formula  space group  method  bulk modulus B0 [GPa]  expt.
TiNiCuGa  F-43m  r²SCAN  169  -
barium titanium sulfide (BaTiS₃)  Cc, monoclinic  r²SCAN  40  BaTiS3 (P63/mmc): bulk modulus = 55.4 GPa (powder, synchrotron XRD in a diamond anvil cell)
MnTi₅N₆  C2/m, monoclinic  r²SCAN  272  -
Y₄Rh₂Ir  R3̄m, rhombohedral  r²SCAN  94  -